At the r2SCAN+D3 level, YAlO3 in Pnma shows an a-axis length of 5.305 Å, a lattice constant b of 7.356 Å and a lattice parameter c of 5.166 Å. In the lab, YAlO3 (Pnma) shows a = 5.33, b = 7.37, c = 5.18 Å (on the paper's own axes).

At the DFT-PBEsol level, hexagonal praseodymium(III) oxide shows an a-axis length of 3.872 Å and a lattice parameter c of 6.021 Å. Experiment gives Pr2O3 (P-3m1) a = 3.854, c = 6.007 Å (powder X-ray diffraction).

According to r2SCAN+D3, Nb3Br8 (triniobium octabromide) in R-3m, no. 166 has an a-axis length of 7.089 Å and a lattice parameter c of 39.169 Å. Experiment gives it a = 7.08, c = 38.975 Å (β).

At the DFT-HSE06 level, CsCl-type ZrIr shows an a-axis length of 3.287 Å. In the lab, it shows a = 3.318 Å (B2).